Calculated properties

LiSrN [#160] was studied in r2SCAN+rVV10, where its mean atomic volume equals 17 Å3/atom.

Within rev-vdW-DF2, PbIBr [#62] is found to have a mean atomic volume of 34 Å3/atom.

Within r²SCAN, monoclinic Cu$_2$GeS$_3$ is found to have a mean atomic volume of 18 Å3/atom.

Tl2SrO2 [P-3m1] was studied in r²SCAN, where its mean atomic volume equals 21 Å3/atom.

Experiment gives Li2WO4 (C2/c) a volume of 10.36 Å³/atom (diffraction). Within r²SCAN, Li$_2$WO$_4$ [#13] is found to have a mean atomic volume of 10 Å3/atom.

Experimentally, Cs2TeBr6 (Fm-3m) has a volume of 35.85 Å³/atom (diffraction). Within r²SCAN, Cs$_2$TeBr$_6$ [#164] is found to have a mean atomic volume of 38 Å3/atom.

CaGa$_2$Te$_4$ [#97] was studied in r²SCAN, where its mean atomic volume equals 32 Å3/atom.

Ba$_8$Ti$_3$SiS$_{16}$ [#8] was studied in r²SCAN, where its mean atomic volume equals 28 Å3/atom.

CsK2PdF5 [P4/mbm] was studied in HSE06, where its mean atomic volume equals 19 Å3/atom.

Experiment gives SnTe (Fm-3m) a volume of 31.45 Å³/atom (diffraction). Within r2SCAN+rVV10, SnTe [Cmcm] is found to have a mean atomic volume of 32 Å3/atom.

Within r²SCAN, TlScTe$_2$ [#194] is found to have a mean atomic volume of 32 Å3/atom.

Within GGA-PBEsol, KHoTi$_2$O$_6$ [#26] is found to have a mean atomic volume of 11 Å3/atom.

Within r²SCAN, LaAu$_3$In$_3$Sn [#25] is found to have a mean atomic volume of 24 Å3/atom.

LaZrN2 [R-3m] was studied in r2SCAN+rVV10, where its mean atomic volume equals 15 Å3/atom.

Within r²SCAN, SI$_2$ [#102] is found to have a mean atomic volume of 39 Å3/atom.

Ba$_5$Mg$_{30}$P$_7$ [#123] was studied in GGA-PBEsol, where its mean atomic volume equals 24 Å3/atom.

In the lab, V2Ga5 (P4/mbm) shows a volume of 15.47 Å³/atom (diffraction). V$_2$Ga$_5$ [#127] was studied in r2SCAN+rVV10, where its mean atomic volume equals 15 Å3/atom.

V$_2$H [#115] was studied in r²SCAN, where its mean atomic volume equals 10 Å3/atom.

Within r²SCAN, Ba$_2$Nb$_2$O$_7$ [#36] is found to have a mean atomic volume of 15 Å3/atom.

Within r2SCAN+rVV10, Sr2GaHf2N5 [P3m1] is found to have a mean atomic volume of 14 Å3/atom.

Th$_2$N$_2$BrF [#160] was studied in r²SCAN, where its mean atomic volume equals 20 Å3/atom.

Within r2SCAN+rVV10, Sr3As12P2 [P21/c] is found to have a mean atomic volume of 26 Å3/atom.

Within r²SCAN, Rb3TaO4 [C2] is found to have a mean atomic volume of 24 Å3/atom.

Within r²SCAN, Li$_2$CuSiP [#25] is found to have a mean atomic volume of 18 Å3/atom.